Computed values

[DFT-PBEsol] CdHgSe2 (P-4m2), +1% biaxial strain in the (001) plane: V/N = 28.8 A^3/atom
[GFN1-xTB (tight binding)] ordered Hf0.25Ti0.75O2 (P2), under biaxial strain of +1% in the (001) plane: V/N = 9.8 A^3/atom
[HSE06@PBE] pyrochlore Ta2Cd2O7, under biaxial strain of +3% in the (001) plane: calculated band gap Eg = 3.38 eV; vs measured: unstrained Ta2Cd2O7 (Fd-3m): band gap 3.35 eV
[DFT-PBEsol] AlLaS3 (I-4m2): electron effective mass m* = 0.42 m_e
[DFT-r2SCAN] SnSr2S4 (Ama2), ε_[100] = -1%, uniaxial: a-axis length = 9.948 Å, lattice parameter b = 10.47 Å, cell parameter along the c axis = 7.325 Å, mass density = 3.674 g/cm³, average nearest-neighbor distance ⟨dNN⟩ = 2.546 Å, shortest S–neighbor distance in the first coordination shell = 2.394 Å; vs measured: SnSr2S4 (Ama2): a = 9.977, b = 10.311, c = 7.243 Å (powder X-ray diffraction, on the paper's own axes); unstrained SnSr2S4 (orthorhombic): density 3.76 g/cm³ (calculated from X-ray cell)
[GW (G0W0@PBE)] ordered PbZr0.5Ti0.5O3 (P4/mmm): calculated minimum direct band gap = 2.566 eV
[PET-OMat-S (machine-learned potential)] ordered Cd0.625Hg0.375S0.5Se0.5 (R3m): ΔHf = -0.45 eV atom⁻¹
[DFT-PBE] HfNbN2 (P4/mmm), on the lattice of HfZrN2: average DOS within approximately ±0.2 eV of the Fermi level = 0.475 states/eV per atom